Calculated properties

Zr2Mo2C3Si in P63mc, +0.75% uniaxial strain along [1-100]
functional: PET-MAD-S 1.6 (machine-learned potential)
cell volume per atom: 13.0 Å³/atom

scandium silver hafnium oxide (ScAgHf$_2$O$_6$) in I-42m
functional: mBJ
electron band mass: 2.16 m_e

sodium zinc hafnium oxide (Na$_2$ZnHfO$_4$) in C2/m, +1.2% shear strain between [010] and [100]
functional: r²SCAN
strain energy: 0.252 meV/atom
τ: 0.585 GPa

titanium tungsten silicide (TiWSi$_4$) in Amm2, -3.6% uniaxial strain along [001]
functional: MACE-MPA-0 (machine-learned potential)
remark: doubtful: it relaxed to a cell whose proportions differ from the given one's by over 8%
cell volume per atom: 13.5 Å³/atom

ordered PbS$_{0.5}$Se$_{0.5}$ in R-3m
functional: GGA-PBEsol
lowest optical-branch frequency at the BZ center (negative for an imaginary mode): 59.29 1/cm

matlockite-type SrFCl in P4/nmm, +2.4% biaxial strain in the (001) plane
functional: GGA-PBE
remark: doubtful
directionally averaged hole effective mass (harmonic mean): 1.655 m_e

Ni3Pd in Fm-3m, at 7.5 GPa
functional: MEAM (force field)
cell volume per atom: 11.6 Å³/atom

arsenic tritelluride (As$_2$Te$_3$), freestanding sheet, +1.2% biaxial strain in its plane
functional: HSE06@PBE
calculated E$_{gap}$: 0.85 eV

mercury zinc telluride (Hg$_2$ZnTe$_3$) in C2, +2% biaxial strain in the (001) plane, other dimensions held
functional: Stillinger-Weber (force field)
remark: doubtful: it relaxed to a cell whose proportions differ from the given one's by over 8%
mean biaxial stress (tension positive): 0.640 GPa

copper tantalum selenide (CuTaSe$_3$) in Amm2
functional: PET-OMAD-S (machine-learned potential)
cell volume per atom: 19.8 Å³/atom

intermetallic TiPt$_4$Al in F-43m
functional: LDA
electronic density of states near the Fermi level (within about 0.2 eV): 0.729 states/eV per atom

WMoS4, sheet, +1% biaxial strain in its plane
functional: LDA
calculated E$_{gap}$: 1.77 eV

barium lead titanium oxide (BaPbTi$_2$O$_6$) in I4mm, +1.6% biaxial strain in the (001) plane
functional: HSEsol
calculated E$_{gap}$: 3.11 eV

manganese (Mn) in Fmmm
functional: GGA-PBE
electronic density of states near the Fermi level (within about 0.4 eV): 1.635 states/eV per atom
maximum local spin moment: 1.388 μ_B
measured: Mn (γ): ordered moment 2.3 μB (for Mn, antiferromagnetic state)

titanium yttrium aluminum oxide (Ti$_2$YAl$_3$O$_9$) in Cmmm
functional: SevenNet-l3i5 (machine-learned potential)
lowest optical-branch frequency at the BZ center (negative for an imaginary mode): -341.0 1/cm

L10 NiFe in P4/mmm, -2% biaxial strain in the (001) plane
functional: GGA-PBEsol
out-of-plane strain normal to (001): 1.970 %

ZrSnTe4 in P2/m, +3% uniaxial strain along [001], other dimensions held
functional: LDA
electronic density of states near the Fermi level (within about 0.2 eV): 0.487 states/eV per atom

ZrPtS4 in C2/m, -0.75% biaxial strain in the (100) plane
functional: PBE+D3(BJ)
calculated E$_{gap}$: 0.40 eV

rock-salt lead selenide in Fm-3m, +0.8% uniaxial strain along [110]
functional: GFN1-xTB (tight binding)
strain energy: 0.327 meV/atom
uniaxial tensile stress (negative in compression): 0.526 GPa

chromium niobium sulfide (CrNbS$_4$) in P-6m2, +1% biaxial strain in the (0001) plane
functional: rVV10
remark: doubtful
lattice parameter a: 3.269 Å
c-axis lattice parameter: 12.08 Å
ρ$_{calc}$: 4.058 g/cm3
mean NN distance: 2.424 Å
shortest Nb–neighbor distance in the first coordination shell: 2.480 Å
longest Nb–neighbour distance in the first coordination sphere: 2.480 Å

ordered Si$_{3.5}$Ge$_{1.5}$C$_2$ in R3m, at 3 GPa
functional: PBE+D2
electronic density of states near the Fermi level (within about 0.4 eV): 0.237 states/eV per atom

dhcp Al in P63/mmc, +3% biaxial strain in the (0001) plane, other dimensions held
functional: GGA-PBEsol
lowest optical-branch frequency at the BZ center (negative for an imaginary mode): 77.20 1/cm

tantalum chromium nitride (TaCrN$_2$) in Imm2
functional: optB88-vdW
cell volume per atom: 9.7 Å³/atom

fcc Ir in Fm-3m
functional: r²SCAN
electronic density of states near the Fermi level (within about 0.2 eV): 0.882 states/eV per atom
mean carrier speed at the Fermi energy: 8.176 10⁵ m/s

Si$_2$SeCTe$_5$ in P3m1
functional: rVV10
heat of formation: 0.54 eV atom⁻¹

zinc-blende tantalum carbide
functional: MACE-MPA-0 (machine-learned potential)
heat of formation: -0.09 eV atom⁻¹
measured: TaC (Fm-3m): formation enthalpy -146.5 kJ/mol (298 K)

ordered Ta$_{0.5}$Nb$_{0.5}$W in F-43m, at 12 GPa
functional: PW91
electronic density of states near the Fermi level (within about 0.2 eV): 0.631 states/eV per atom
mean carrier speed at the Fermi energy: 7.412 10⁵ m/s

phenacite-type germanium nitride
functional: GGA-PBE
lattice parameter a: 8.129 Å
c-axis lattice parameter: 3.114 Å
ρ$_{calc}$: 5.104 g/cm3
mean NN distance: 1.854 Å
shortest Ge–neighbor distance in the first coordination shell: 1.852 Å
longest Ge–neighbour distance in the first coordination sphere: 1.864 Å
measured: a = 8.028, c = 3.077 Å (β); Ge3N4 (phase not stated): density 5.25 g/cm³ (300 K)

lithium niobate-type zinc metagermanate
functional: r2SCAN+D3(BJ)
electron band mass: 0.25 m_e

Ti2MoN3 in P-3m1, at 4.5 GPa
functional: WC
cell volume per atom: 9.4 Å³/atom

Se in P3121
functional: r2SCAN+D3(BJ)
remark: doubtful: it relaxed to a cell whose proportions differ from the given one's by over 8%
calculated E$_{gap}$: 1.08 eV
measured: band gap 1.85 eV

Ba2SrTi3O9 in Amm2, -0.75% uniaxial strain along [100]
functional: MACE-MPA-0 (machine-learned potential)
cell volume per atom: 13.1 Å³/atom